Computed values

Q: What does optB88-vdW give for TiVS2Te2 (#187)?
A: The near-Fermi-level density of states (DOS, window half-width ≈ 0.2 eV) is 0.819 states/eV per atom, the spin polarization around the Fermi energy is 27.49 % and the maximum local spin moment is 0.822 μ_B.

Q: What does DFT (PBEsol) give for CaAlSiN3 (P21) (remark: without LO-TO splitting)?
A: The highest optical phonon frequency at Γ is 893 cm⁻¹.

Q: What does DFT-LDA give for Na2MgHfTe4 (#10)?
A: The lowest q = 0 optical phonon frequency ν_opt (minus sign if imaginary) is -34.84 cm⁻¹.

Task: estimate the DFT (PBEsol) result for ZnTlAlSe3Te (#1).
Answer: me* 0.08 mₑ

Task: estimate the r2SCAN+SOC result for CaCuPtSi2 (I-4m2) (+1.2% biaxial strain in the (001) plane).
Answer: calculated VBM–CBM gap 0.0 eV

Q: What does DFT (PBEsol) give for Zr4InAl (#187)?
A: The K0 is 109 GPa.

Q: What does DFT (PBEsol) give for Mg5S3SeTe (#44)?
A: The K0 is 50 GPa.

Task: estimate the DFT-LDA result for Si3Ge2Sn (#44).
Answer: V/N 22 Å^3/atom

Q: What does HSE06+D3(BJ) give for Sn3S4Se2 (#12)?
A: The calculated VBM–CBM gap is 1.6 eV.

Task: estimate the PET-MAD-S 1.6+D3(BJ) (machine-learned potential) result for InAlGa2TeSe3 (#8) (-0.8% biaxial strain in the (100) plane) (remark: without LO-TO splitting).
Answer: highest optical phonon frequency at Γ 380 cm⁻¹

Q: What does DFT-LDA give for YZrF6 (Fm-3m)?
A: The near-Fermi-level density of states (DOS, window half-width ≈ 0.2 eV) is 0.884 states/eV per atom.

Task: estimate the DFT-LDA result for Sc2Rh3In2 (#166) (remark: doubtful: it includes the strain energy of another functional's geometry).
Answer: formation energy from the elements -0.8 eV/atom

Task: estimate the DFT (PBEsol) result for In4NAs2Sb (#82).
Answer: lowest q = 0 optical phonon frequency ν_opt (minus sign if imaginary) 46.93 cm⁻¹

Q: What does HSE06 hybrid DFT give for CuBiW2O8 (#1) (remark: without LO-TO splitting)?
A: The highest optical phonon frequency at Γ is 929 cm⁻¹.

Q: What does OFR2 give for tantalum disulphide (#166) (-2.4% biaxial strain in the (0001) plane)?
A: The near-Fermi-level density of states (DOS, window half-width ≈ 0.2 eV) is 0.459 states/eV per atom and the average Fermi velocity is 5.546 10⁵ m/s.

Q: What does DFT (PBEsol) give for Na2TlPO4 (I-42m) (remark: without LO-TO splitting)?
A: The highest optical phonon frequency at Γ is 955 cm⁻¹.

Task: estimate the PET-OMAD-S (machine-learned potential) result for AgMg2GaO4 (#121) (+1.12% shear strain between [001] and [100]) (remark: without LO-TO splitting).
Answer: highest optical phonon frequency at Γ 625 cm⁻¹

Q: What does PET-OMat-S (machine-learned potential) give for AgSbTe (C2/c)?
A: The lowest q = 0 optical phonon frequency ν_opt (minus sign if imaginary) is 29.38 cm⁻¹, the lattice thermal conductivity (κxx + κyy + κzz)/3 at 300 K is 0.734 W/m-K and the mean κ_lat of the monoisotopic crystal at T = 300 K is 0.736 W/m-K.

Task: estimate the DFT (PBEsol) result for fcc yttrium(II) hydride.
Answer: near-Fermi-level density of states (DOS, window half-width ≈ 0.4 eV) 0.227 states/eV per atom, isotropically averaged Drude plasma energy 4.640 eV and mean ρ0 × λ over crystal directions 14.80 10⁻¹⁶ Ω m²
Measurements on YH2 (Fm-3m) find a plasma energy of 4.45 eV (film, ellipsometry).

Q: What does SevenNet-0 (machine-learned potential) give for Sr2CaAu (#99)?
A: The stiffness matrix element C44 is 5.67 GPa, the νH is 0.345, the polycrystalline longitudinal elastic wave velocity vl is 2.635 km/s, the aggregate shear-wave velocity VS is 1.281 km/s and the θD^el is 127.9 K.

Task: estimate the MACE-MPA-0 (machine-learned potential) result for MnCu5 (Cmmm) (remark: without LO-TO splitting).
Answer: highest optical phonon frequency at Γ 224 cm⁻¹

Q: What does PET-OMAD-S (machine-learned potential) give for SbAsBi6 (#160)?
A: The lowest q = 0 optical phonon frequency ν_opt (minus sign if imaginary) is 27.23 cm⁻¹.

Q: What does PET-OMAD-S (machine-learned potential) give for BiTeS (#12) (+2.4% uniaxial strain along [010])?
A: The V/N is 30 Å^3/atom.

Task: estimate the r2SCAN meta-GGA result for YScAl2N4 (#10) (+1.2% biaxial strain in the (001) plane).
Answer: distance from nitrogen to the furthest atom in its first coordination sphere 2.327 angstrom and ε⊥ (normal to the (001) plane) -0.466 %

Q: What does HSE06 hybrid DFT give for SnSTe (#24) (-2% uniaxial strain along [100])?
A: The unit-cell edge length a is 5.981 angstrom, the length of lattice vector b is 6.669 angstrom, the unit-cell parameter c is 10.68 angstrom, the density is 4.342 g/cc, the mean distance to the closest neighbouring atom is 2.530 angstrom and the shortest Te–neighbor distance in the first coordination shell is 2.743 angstrom.

Q: What does r2SCAN meta-GGA give for CsSnH2Br (Cm) (remark: without LO-TO splitting)?
A: The highest optical phonon frequency at Γ is 1591 cm⁻¹.

Task: estimate the BLYP result for InAlP2 (#122).
Answer: static εr 13

Task: estimate the r2SCAN meta-GGA result for CsAuPbTe2 (Cmme).
Answer: formation energy from the elements -0.6 eV/atom

Task: estimate the DFT (PBEsol) result for B2AsSb (#160) (+0.8% biaxial strain in the (0001) plane).
Answer: V/N 16 Å^3/atom

Q: What does HSE06 hybrid DFT give for TaNb2TiC4 (#156)?
A: The V/N is 13 Å^3/atom.

Task: estimate the DFT (PBEsol) result for Hg3Zn2Te5 (#160) (remark: without LO-TO splitting).
Answer: highest optical phonon frequency at Γ 182 cm⁻¹

Task: estimate the r2SCAN+D3(BJ)-ATM result for scandium orthoniobate (#12) (+2.4% biaxial strain in the (001) plane).
Answer: calculated VBM–CBM gap 3.6 eV
In the lab, unstrained ScNbO4 (monoclinic wolframite-type, P2/c) shows a band gap of 4.8 eV (powder, UV-vis diffuse reflectance).